## Sc2CsRbTe4 (space group P-6m2, #187)
PBEsol+SOC results
hole effective mass mh* harmonically averaged over directions: 0.274 m_e

## Sr3PBr3 (space group Pm-3m, #221)
hybrid DFT (HSE06) results
softest optical mode frequency at q = 0 (negative if unstable): 32.37 cm⁻¹

## GaIn3Te2S2 (space group Cm, #8)
r²SCAN+D3(BJ) results
formation energy per atom: -0.56 eV atom⁻¹

## Sc2SrSe4 (space group Fd-3m, #227)
DFT (r2SCAN) results
me*: 0.67 m_e

## PdSrO3 (space group P6322, #182)
DFT (r2SCAN) results
softest optical mode frequency at q = 0 (negative if unstable): 37.93 cm⁻¹

## SnZr6Al (space group P-6m2, #187)
PET-OMAD-S (machine-learned potential) results
second-order elastic constant C44: 46.38 GPa
polycrystalline Poisson's ratio ν (Hill average): 0.327
longitudinal acoustic velocity (polycrystalline average): 4.734 km/s
polycrystalline shear wave velocity: 2.402 km/s
elastic-constant Debye temperature TD: 290.6 K

## BaCaSr2Au8 (space group C2/m)
PET-OMat-S (machine-learned potential) results
formation energy per atom: -0.73 eV atom⁻¹

## WSnCu6Se4S4 (space group Imm2, #44), +2.4% biaxial strain in the (010) plane
hybrid DFT (HSE06) results
remark: without LO-TO splitting
highest Γ-point phonon frequency: 442 cm⁻¹

## Fe3GaSb2 (space group P6/mmm)
hybrid DFT (HSE06) results
average volume per atom: 18.5 A^3/atom

## Zr4CN2O (space group P2/m, #10)
DFT (LDA) results
average volume per atom: 11.9 A^3/atom

## Mg3HfZr2Ir3Al3 (space group Imm2)
PBE0 results
calculated E_gap: 2.14 eV

## potassium azide (space group R-3m, #166)
rMS-RPBEl results
hole effective mass mh* harmonically averaged over directions: 2.900 m_e

## MoTa (space group C2/m, #12)
WC results
remark: doubtful: it includes the strain energy of another functional's geometry
formation energy per atom: -0.15 eV atom⁻¹

## Ir4PdPt3 (space group I4/mmm), on the lattice of Co4PdPt3
PBEsol+DMFT results
largest local d moment surviving at long times in the paramagnet: 0.055 Bohr magnetons
largest unscreened (instantaneous) d-shell local moment: 0.815 Bohr magnetons
QP mass enhancement: 1.010

## BiLi2RbBr3Cl3 (space group P1, #1), +0.5% biaxial strain in the (100) plane
DFT (r2SCAN) results
ΔE vs. the undeformed cell: 0.117 meV/atom
average in-plane stress (tensile positive): 0.114 GPa

## Al8Ag2RhTi (space group P422, #89)
hybrid DFT (HSE06) results
electronic density of states near the Fermi level (within about 0.4 eV): 0.349 states/eV per atom

## CoTiSi (space group P-62m, #189)
DFT (r2SCAN) results
average volume per atom: 12.7 A^3/atom

## As4O2Se3S (space group P1, #1)
r²SCAN+D3(BJ) results
remark: doubtful: the cell and its end members may not have kept one structure
ΔE_mix vs. P1 As2OS2 and P1 As2OSe2: 18.68 meV/atom

## lead metastannate (space group Pnma, #62)
TASK results
calculated E_gap: 2.75 eV
experimental value: PbSnO3 (Fd-3m): band gap = 2.8 eV (powder, UV-vis diffuse reflectance)

## BiIrTe (space group Pca21, #29)
DFT (r2SCAN) results
hole effective mass mh* harmonically averaged over directions: 0.255 m_e

## ZrScN2 (space group C2/m, #12)
DFT-PBEsol results
electronic density of states near the Fermi level (within about 0.4 eV): 0.224 states/eV per atom

## Ga5P4As (space group I-4m2, #119)
DFT (LDA) results
polycrystalline shear wave velocity: 3.467 km/s
elastic-constant Debye temperature TD: 420.4 K

## Ca4AsSeSCl (space group I-4m2)
B3LYP results
calculated E_gap: 2.66 eV

## Zn4Hg2SeTe5 (space group P3m1, #156)
PBEsol+D3(BJ) results
remark: doubtful: it includes the strain energy of another functional's geometry
formation energy per atom: -0.23 eV atom⁻¹